DFT results

DFT (LDA) gives Ga₃TeSe₂ in Cm, monoclinic a hole eff. mass (directional harmonic avg.) of 0.196 m_0.
DFT-HSE06 predicts that the strontium chromium carbide SrCr₂C₂ in I4/mmm, tetragonal (+1% biaxial strain in the (001) plane) has a calculated bandgap energy of 0.0 eV.
DFT-PBEsol predicts that Mg4IrPtAl2 in P-6m2 has a ΔH_f of -0.6 eV per atom.
DFT-PBEsol predicts that Co₂Sn₃Pb intermetallic in Fmm2, orthorhombic (at 4 GPa) has a mean density of states in a window of roughly ±0.2 eV centred on E_F of 0.511 states/eV per atom.
DFT-HSE06 predicts that α-GeS (+1.6% uniaxial strain along [001], other dimensions held) has a calculated smallest direct gap of 1.877 eV. Experimentally, unstrained GeS (Pnma) has a smallest direct gap of 1.7 eV (single crystal, 20 K, photoreflectance).
MACE-MPA-0 (machine-learned potential) predicts that the palladium nickel silicide PdNiSi₂ in Pmn2₁, orthorhombic has a shear modulus (VRH average) of 66.63 GPa, a Young's modulus (Voigt–Reuss–Hill average) of 175.4 GPa, a Hill-averaged Poisson ratio of 0.317, a speed of sound (longitudinal, polycrystalline) of 6.035 km s⁻¹, a shear sound speed (polycrystalline) of 3.127 km s⁻¹ and a θ_D^el of 437.8 K.
HISS predicts that the titanium molybdenum aluminum nitride Ti₂MoAlN₂ in Imm2, orthorhombic (at 12 GPa) has an average volume per atom of 11 Å3/atom.
SevenNet-0 (machine-learned potential) predicts that moncheite (PtTe₂) (-0.8% biaxial strain in the (0001) plane) has a lowest zone-centre optic mode frequency (negative when imaginary) of 75.62 cm⁻¹.
DFT-HSE06 predicts that Sr2FeO2F2 in I4/mmm has a ΔH_f of -3.0 eV per atom.
DFT-PBEsol gives Nb₃TaCN₃ in P3m1, trigonal a calculated density of 8.176 g cm⁻³, an average nearest-neighbor distance ⟨d_NN⟩ of 1.993 Å, an a of 3.177 Å, a lattice parameter c of 11.94 Å and an average distance from the Nb site to its 4 nearest neighbors of 2.063 Å.
DFT-HSE06 gives BaTiO3 in R-3 a calculated bandgap energy of 5.3 eV. In experiments on BaTiO3 (perovskite, P4mm), the band gap is 3.22 eV.
DFT-r2SCAN predicts that ordered Hf₀.₅Zr₀.₅SnSe₄ in I4̄m2, tetragonal (on the lattice of HfZrSn2S8) has an average nearest-neighbor distance ⟨d_NN⟩ of 2.438 Å and an average distance from the Se site to its 4 nearest neighbors of 2.608 Å.